First-principles data

calcite-type indium borate, +1% uniaxial strain along [1-100] | DFT-PBEsol | atomic volume 10.5 Å3/atom; vs measured: unstrained InBO3 (R-3c): volume = 10.36 Å³/atom (296 K, diffraction)
He (space group Fm-3m) | HSE06+D3 (remark: doubtful: two programs disagree under rVV10) | average electron effective mass 1.13 m₀
rhodium | N12-SX | mean density of states in a window of roughly ±0.2 eV centred on EF 0.756 states/eV per atom | mean Fermi speed 9.209 10⁵ m/s
W2TiMoTe8 (space group P3m1, #156), +1.6% uniaxial strain along [1-100] | r2SCAN+rVV10 | atomic volume 26.6 Å3/atom
alpha-cristobalite SiO2 (space group P41212) | DFT-PBEsol (remark: without LO-TO splitting) | highest-frequency Γ mode without LO–TO splitting 1184 cm⁻¹; vs measured: highest zone-centre phonon = 1196 cm⁻¹ (powder, infrared spectroscopy)
Mn2Mo3Pt2Ni3 (space group P4/mmm, #123), on the lattice of Mn2Fe3Pt2Ni3 | DFT-PBEsol | aggregate shear-wave velocity VS 3.112 km s⁻¹ | Debye temperature (elastic) 450.4 K
Ca2RuZnO6 (space group I4/m, #87) | DFT-PBEsol | formation energy per atom -1.90 eV per atom
SrZnBiF (space group P4/nmm) | Hartree-Fock | atomic volume 25.2 Å3/atom